As measured, AlF3 (R-3c) has a volume of 10.92 Å³/atom (diffraction) and a formation enthalpy of -3.9136 eV/atom (single crystal, 298.15 K, fluorine combustion calorimetry).
Task: estimate the DFT-PBEsol result for AlF3 in Cmmm (compare: structure).
Answer: PBEsol equilibrium volume 12.58 Å³/atom and PBEsol formation enthalpy ΔHf at 0 K -3.523 eV per atom

Task: estimate the DFT-PBEsol result for SrBe₂CrN₄ in P31c (compare: mixture).
Answer: PBEsol equilibrium volume 11.93 Å³/atom and PBEsol formation enthalpy ΔHf at 0 K -0.895 eV per atom

Task: estimate the DFT-PBEsol result for NbRhGe in Pnma (compare: elements).
Answer: PBEsol equilibrium volume 15.14 Å³/atom and PBEsol formation enthalpy ΔHf at 0 K -0.676 eV per atom

Task: estimate the DFT-PBEsol result for KNi₄Sb₂ in R3̄m (compare: mixture).
Answer: PBEsol equilibrium volume 18.68 Å³/atom and PBEsol formation enthalpy ΔHf at 0 K -0.237 eV per atom

Experiment gives PdBi2 (I4/mmm) a volume of 24.46 Å³/atom (diffraction).
Task: estimate the DFT-PBEsol result for PdBi2 in Pnnm (compare: structure).
Answer: PBEsol equilibrium volume 26.07 Å³/atom and PBEsol formation enthalpy ΔHf at 0 K -0.220 eV per atom

Task: estimate the DFT-PBEsol result for tetragonal RbCrF3 perovskite in I4/mcm (compare: mixture).
Answer: PBEsol equilibrium volume 15.11 Å³/atom, PBEsol formation enthalpy ΔHf at 0 K -2.441 eV per atom and largest magnetic moment on any atom in GGA-PBEsol 2.99 Bohr magnetons

When SrTa2O6 (Pnma) is measured, the volume is 13.12 Å³/atom (diffraction).
Q: What does DFT-PBEsol give for SrTa2O6 in P4/mmm (compare: structure)?
A: The PBEsol equilibrium volume is 13.63 Å³/atom and the PBEsol formation enthalpy ΔHf at 0 K is -3.070 eV per atom.

Task: estimate the DFT-PBEsol result for TmPd₂Sb in Fm3̄m (compare: mixture) (remark: 4f levels left out).
Answer: PBEsol equilibrium volume 18.44 Å³/atom and PBEsol formation enthalpy ΔHf at 0 K -0.892 eV per atom